Computed values

ZnBe2Mn2S5 (space group P3m1) was studied in r²SCAN+rVV10, where its volume per atom equals 17.8 Å³/atom.
Measurements on CaRh2O4 (Pnma) find a volume of 10.48 Å³/atom (diffraction). Within hybrid DFT (HSE06), CaRh2O4 (space group Pnma) is found to have a volume per atom of 10.7 Å³/atom.